Calculated properties

magnesium cadmium zinc selenide (Mg<sub>2</sub>CdZnSe<sub>4</sub>) (#38) by PET-OMAD-S (machine-learned potential) (remark: without LO-TO splitting) -> top zone-centre optical mode 293 cm-1
In3B3As2Sb4 (P3m1) by SevenNet-l3i5 (machine-learned potential) (remark: without LO-TO splitting) -> top zone-centre optical mode 764 cm-1
mercury gallium lead bromide (HgGa<sub>2</sub>PbBr<sub>4</sub>) (#12) by DFT (PBEsol) (remark: without LO-TO splitting) -> top zone-centre optical mode 132 cm-1
WSSe (#187), shear strain of +1.2% between the [1-100] and [0001] directions by rVV10 (remark: without LO-TO splitting) -> top zone-centre optical mode 403 cm-1 [observed: WSSe (Janus 2H-type monolayer, P3m1): highest zone-centre phonon = 423 cm⁻¹ (monolayer, 10 K, Raman)]
L12 ScIr<sub>3</sub> by DFT (PBEsol) (remark: without LO-TO splitting) -> top zone-centre optical mode 266 cm-1
Pt-Ag compound PtAg<sub>3</sub> (#221), +2% uniaxial strain parallel to [111] by PET-OMAD-S (machine-learned potential) (remark: without LO-TO splitting) -> top zone-centre optical mode 186 cm-1
Ba-Cu-Sn compound BaCuSn<sub>3</sub> (#107), under biaxial strain of +1% in the (100) plane, other dimensions fixed by DFT (PBEsol) (remark: without LO-TO splitting) -> top zone-centre optical mode 169 cm-1
VRuNi (P-6m2) by hybrid DFT (HSE06) (remark: without LO-TO splitting) -> top zone-centre optical mode 286 cm-1
Au-Cu-Sn compound AuCu<sub>5</sub>Sn<sub>2</sub> (#139) by DFT (PBEsol) (remark: without LO-TO splitting) -> top zone-centre optical mode 213 cm-1
Cd2STe (Pmn21), at 1.5 GPa by PET-OMAD-S (machine-learned potential) (remark: without LO-TO splitting) -> top zone-centre optical mode 282 cm-1
CdHgZn2S4 (Cm) by MACE-MPA-0+D3(BJ) (machine-learned potential) (remark: without LO-TO splitting) -> top zone-centre optical mode 311 cm-1
thallium scandium fluoride (TlScF<sub>6</sub>) (#148), P = 20 GPa by hybrid DFT (HSE06) (remark: without LO-TO splitting) -> top zone-centre optical mode 638 cm-1